DFT results

Q: What does PET-MAD-S 1.6 (machine-learned potential) give for rhombohedral Zn3As2 (R-3c, #167)?
A: The cell volume per atom is 18.9 Å³/atom.
Measurements on Zn3As2 (Pn-3m) find a volume of 19.61 Å³/atom (diffraction).

Q: What does MACE-MPA-0 (machine-learned potential) give for Ti6CuGa2 (P-62m)?
A: The cell volume per atom is 16.2 Å³/atom.